Computed values

[DFT (r2SCAN)] ZnV2O4 in Fd-3m: ΔE_f = -2.40 eV atom⁻¹
[DFT (r2SCAN)] Zr5Sn3B in P63/mcm: mean atomic volume = 20.5 Å3/atom
[DFT (r2SCAN)] ZnSc4N3 in P63/mmc: current spin polarisation (positive for majority spin) = 15 %, ħω_p (minimum over directions) = 1.30 eV, maximum directional plasma frequency ω_p,max = 3.51 eV, bulk resistivity times mean free path, ρ_0λ = 22.5 10⁻¹⁶ Ω m², best-axis ρλ product = 16.5 10⁻¹⁶ Ω m², resistivity × electron MFP, worst axis = 84.8 10⁻¹⁶ Ω m²
[DFT (r2SCAN)] Zr5Pb3Te in P63/mcm: mean atomic volume = 23.3 Å3/atom
[scattering in proportion to the density of states in r2SCAN with spin-orbit coupling] LiGe3SbTe5 in R3m, temperature: 600, doping: 19: n-type Seebeck coefficient S (10¹⁹ cm⁻³, 600 K, DOS-proportional scattering) = -180 μV K⁻¹, thermoelectric power for 10¹⁹ holes/cm³ at 600 K in the DOS scattering model = 192 μV K⁻¹
[DFT (r2SCAN)] Ba4Ce2In2O11 in Pm: density ρ = 6.32 g/cm3, energy above the convex hull of competing phases = 16 meV per atom, cohesive energy E_c = 5.63 eV atom⁻¹
[r2SCAN+rVV10, harmonic] Cd2Sn2Bi3P in C2: lowest zone-center optical phonon frequency from r2SCAN (imaginary modes shown as negative) = 21 cm^-1, largest vibrational wavenumber at the Brillouin-zone centre (r2SCAN, LO shift omitted) = 303 cm^-1, lowest cell-doubling phonon frequency (r2SCAN, negative if imaginary) = 18 cm^-1, phonon cutoff frequency from r2SCAN = 309 cm^-1, first moment of the normalized r2SCAN phonon density of states = 116 cm^-1, ratio of the frequencies just above and just below the lowest phonon gap in r2SCAN (1 for a gapless spectrum) = 1.12
[DFT (r2SCAN)] UCoSn in P-62m: magnetic moment = 0.71 μ_B/atom [experimental value: saturation moment per atom 0.4033 μB]
[DFT (r2SCAN)] Ni4Al3Ge in R3: mean atomic volume = 12.1 Å3/atom
[Boltzmann equation in r2SCAN+U] HfWO4 in I41/amd: relative contribution of phonon coherences to the lattice thermal conductivity at 300 K (BTE, r2SCAN+U) = 7.11 %, average phonon linewidth-to-frequency ratio at 300 K from the Boltzmann transport equation with r2SCAN+U = 2.22 %
[r2SCAN+rVV10] Ba3Sr3As2N2 in P63/mmc: ΔE_f = -1.08 eV atom⁻¹
[r2SCAN+rVV10] CaTa4O11 in P6322, (21-30) surface: surface energy γ = 1.46 J m⁻²
[r2SCAN+rVV10] Ga3Te in R-3m, (10-14) surface: surface energy γ = 0.43 J m⁻²
[r2SCAN, for one domain at 0 K] wurtzite AlN in P63mc: abs(d_33) = 5.0 pC/N
[r2SCAN, with PBEsol+U's ε∞] MgMnTe2 in P-4m2: largest squared coupling factor of the longitudinal thickness mode = 0.2 %, piezoelectric voltage coefficient g_33 along the direction of its maximum = 33.5 mV m/N, maximum energy harvesting figure of merit e31,f²/ε = 0.1 GPa, largest squared coupling factor of the thickness-shear mode = 0.6 %
[hybrid DFT (HSE06)] tetragonal AgInS2: calculated band gap = 1.48 eV [experimental value: band gap 1.87 eV (tetragonal chalcopyrite)]